Simulation summary

When GaHgSbTe (#160) is calculated with r2SCAN+rVV10, the elongation of the Wulff shape is 1.11, the flatness of the minimum-surface-energy crystal shape is 1, the surface area fraction of the dominant form on the equilibrium crystal shape is 53 %, the average surface energy of the equilibrium crystal shape is 0.43 J/m^2, the 5 nm particle formation energy is -0.068 eV atom⁻¹ and the equilibrium crystal shape (ECS) sphericity Ψ is 0.90.
When Sn3Au3K (#59) is calculated with DFT (r2SCAN), the bulk elastic modulus is 60 GPa.
When SnIr2La2 (#127) is calculated with r2SCAN+rVV10, the ΔEf is -0.7 eV atom⁻¹.
When interstitial O in ZnBe3O4 (I-42m) is calculated with DFT (r2SCAN), the binding energy of a single interstitial O atom is -2.64 eV, the relaxation volume of one O interstitial is 9.0 Å³ and the change in total cell magnetisation on addition of one oxygen atom is 0.00 μ_B.
When RuZnLaSrO6 (#4) is calculated with DFT (r2SCAN), the magnetic moment per atom is 0.0 μB/atom.
When NaLaC2O6 (#26) is calculated with DFT (r2SCAN), the cell volume per atom is 12 Å³/atom.
We ran DFT (r2SCAN) on a (001)-oriented BiInTi6 surface (#38) (remark: on the Bi side of (001), with the saddle 2.84 eV below the gas) and found that its CO2 dissociation barrier starting from the gas-phase molecule at the r2SCAN level is 0.00 eV.
In the lab, ZnSb (Pbca) shows a band gap of 0.5 eV (298 K). We ran r2SCANh on CdSb-type zinc monoantimonide and found that its calculated energy gap is 0.7 eV.
When MgLa4 (#139) is calculated with r2SCAN+rVV10, the calculated energy gap is 0.0 eV.
When B2 ruthenium monosilicide is calculated with r2SCAN+rVV10, the elastic shear modulus is 126 GPa and the Young's modulus (Y) is 331 GPa.
When Zr7AlN8 (#225) is calculated with DFT (r2SCAN), the cell volume per atom is 12 Å³/atom.
When TiZrTe4 (#10) is calculated with r2SCAN+D4, the area-normalized exfoliation energy is 17.1 meV/Å^2 and the exfoliation energy excluding the vdW contribution is 6.21 meV/Å^2.
When SrPdIn4 (Cmcm) is calculated with r2SCAN+rVV10, the elastic shear modulus is 30 GPa and the Young's modulus (Y) is 77 GPa.
We ran hybrid DFT (HSE06) on RuNiS4 (#14) and found that its calculated energy gap is 1.6 eV.
When MoW7S16 (#160) is calculated with HSE06+D3, the cell volume per atom is 17 Å³/atom.
When LaPt2Si2 (I4/mmm) is calculated with DFT (r2SCAN), the magnetic moment per atom is 0.0 μB/atom.
When MnAs2Se4 (#166) is calculated with hybrid DFT (HSE06), the calculated minimum direct band gap is 1.28 eV.
We ran r2SCAN+U+rVV10 on La4PtO8 (Cmmm) and found that its ΔEf is -3.0 eV atom⁻¹.
We ran DFT (r2SCAN) on lead metagermanate (#148) and found that its vertical energy gap from the conduction band edge to the next band up is 1.08 eV, its minimum VB1–VB2 splitting over states near the VBM is 0.17 eV, its minimum eigenvalue of the hole effective-mass tensor is 1.60 m_0, its hole effective mass in the heaviest direction is 4.33 m_0, its depth of the highest opposite-spin valence state below the valence band maximum is 0.00 eV and its energy separation to the next band at the valence band maximum is 0.42 eV.
We ran hybrid DFT (HSE06) on wurtz-kesterite ZnAg2SiS4 and found that its magnetic moment per atom is 0.0 μB/atom.
When Sc3GaN (Pm-3m) is calculated with DFT-PBEsol, the cell volume per atom is 16 Å³/atom.
When AlGaSb2 (#122) is calculated with r2SCAN+rVV10, the theoretical density is 4.90 g cm⁻³, the signed distance to the hull of all other phases (positive above) is 3 meV per atom and the E_coh is 3.30 eV atom⁻¹.
We ran DFT (r2SCAN) on SnIn2ZnP4 (#82) and found that its cell volume per atom is 24 Å³/atom.
When Tb2NiRh2 (Cmce) is calculated with DFT-PBEsol (remark: 4f moments left out), the magnetic moment per atom is 0.0 μB/atom.
We ran r2SCAN+rVV10 on Ca5UN5 (C2/m) and found that its ΔEf is -1.4 eV atom⁻¹.
When Ni2Gd2O5 (#123) is calculated with r2SCAN+U, the elastic shear modulus is 58 GPa and the Young's modulus (Y) is 153 GPa.
When a (111)-oriented AlZn2Sc2 surface (#65) is calculated with DFT (r2SCAN), the surface energy σ is 1.3 J/m^2.
In experiments on InYBa2Te5 (Cmc21), the volume is 35.49 Å³/atom (153 K, diffraction). When InYBa2Te5 (#36) is calculated with hybrid DFT (HSE06), the cell volume per atom is 37 Å³/atom.
We ran DFT (r2SCAN) on CuRhSr2 (#160) and found that its bulk elastic modulus is 27 GPa.
We ran DFT (r2SCAN) on dilute-limit Hf incorporation in Ru3W (#194) and found that its enthalpy of dissolution per Hf atom is -0.30 eV, its enthalpy of dissolution per Hf atom at saturation is 1.37 eV and its change in crystal volume on incorporating a single hafnium impurity is 4.3 Å³.
When BiAu3Ca4 (#25) is calculated with r2SCAN+rVV10, the theoretical density is 7.48 g cm⁻³, the signed distance to the hull of all other phases (positive above) is 69 meV per atom, the E_coh is 3.68 eV atom⁻¹ and the DOS(EF) is 0.38 per eV per atom.
When Ac3P2S (#71) is calculated with DFT (r2SCAN), the theoretical density is 7.06 g cm⁻³, the signed distance to the hull of all other phases (positive above) is -6 meV per atom, the E_coh is 5.38 eV atom⁻¹ and the DOS(EF) is 0.28 per eV per atom.